Simulation summary

Calculations on MnI$_{2}$ (C2/m) with DFT-LDA yield a volume of 30.9 Å³/atom.

Calculations on SrMgCl$_{4}$ (Cmc2$_{1}$) with DFT (PBE) yield a volume of 26.1 Å³/atom.

With PET-OMat-S (machine-learned potential), we obtain for ScBi$_{2}$TiO$_{6}$ (R3) a volume of 13.3 Å³/atom.

In the lab, KAuO2 (Pmmm) shows a volume of 15.75 Å³/atom (diffraction). Calculations on KAuO$_{2}$ (Cmcm) with MACE-MPA-0 (machine-learned potential) yield a volume of 21.0 Å³/atom.

With DFT (PBE), we obtain for BaYCu2O5 (P4/mmm) (-0.75% biaxial strain in the (001) plane) a volume of 12.6 Å³/atom.

With revPBE, we obtain for RuPd$_{2}$Ni$_{3}$Si$_{3}$ (Amm2) (+3% biaxial strain in the (001) plane) a volume of 13.2 Å³/atom.

With MACE-MPA-0 (machine-learned potential), we obtain for HfW$_{2}$MoN$_{4}$ (P$\bar{3}$m1) (-1.5% biaxial strain in the (10-10) plane) a volume of 10.4 Å³/atom.

Experiment gives Ge (Fd-3m) a volume of 22.63 Å³/atom (diffraction). Calculations on diamond-cubic Ge with r2SCAN meta-GGA yield a volume of 22.9 Å³/atom.

Calculations on Ru$_{2}$IrCuAl$_{4}$ (Pmmm) (+2.25% biaxial strain in the (100) plane) with DFT (PBE) yield a volume of 13.9 Å³/atom.

With PET-OMat-S (machine-learned potential), we obtain for NiCu$_{4}$ (R$\bar{3}$m) (+2.4% uniaxial strain along [0001]) a volume of 11.7 Å³/atom.

Calculations on VNb$_{2}$CN$_{2}$ (P3m1) with PET-MAD-S 1.6 (machine-learned potential) yield a volume of 10.4 Å³/atom.

With DFT (PBEsol), we obtain for InAlTe$_{2}$ (R$\bar{3}$m) (-2.4% uniaxial strain along [11-20]) a volume of 27.8 Å³/atom.

Experimentally, Lu (P63/mmc) has a volume of 29.69 Å³/atom (diffraction). Calculations on Lu (P63/mmc) with DFT (PBE) yield a volume of 29.0 Å³/atom.

With MACE-MPA-0 (machine-learned potential), we obtain for CdZnSe$_{2}$ (R3m) a volume of 26.8 Å³/atom.

With r2SCAN meta-GGA, we obtain for orthorhombic LaYO$_{3}$ (started as Pnma) a volume of 15.3 Å³/atom.

Calculations on CuAlAsCl (R3m) (-2.4% biaxial strain in the (0001) plane) with PET-OMat-S (machine-learned potential) yield a volume of 21.7 Å³/atom.

Calculations on ScPb$_{2}$NbO$_{6}$ (Amm2) (-1% biaxial strain in the (001) plane) with DFT (PBEsol) yield a volume of 13.6 Å³/atom.

Experimentally, InP (F-43m) has a volume of 25.41 Å³/atom (diffraction). With Vashishta (force field), we obtain for wurtzite InP (P63mc) a volume of 25.8 Å³/atom.

Calculations on Al$_{2}$ZrO$_{5}$ (Cmcm) (+3% biaxial strain in the (001) plane) with rigid-ion Morse (force field) yield a volume of 11.6 Å³/atom.

Calculations on MnCoB$_{8}$ (P2/m) with SevenNet-l3i5 (machine-learned potential) yield a volume of 7.3 Å³/atom.

Calculations on Al2 Ga1 In1 O6 (R3) (uniaxially strained by -1% along [0001]) with RPBE yield a volume of 10.3 Å³/atom.

With DFT-LDA, we obtain for GaAl$_{2}$N$_{3}$ (P6$_{3}$mc) a volume of 10.5 Å³/atom.

With PET-OMat-S (machine-learned potential), we obtain for BaY$_{2}$Zr (P$\bar{6}$m2) a volume of 33.8 Å³/atom.

Calculations on L12 NbCo$_{3}$ with SevenNet-0 (machine-learned potential) yield a volume of 12.2 Å³/atom.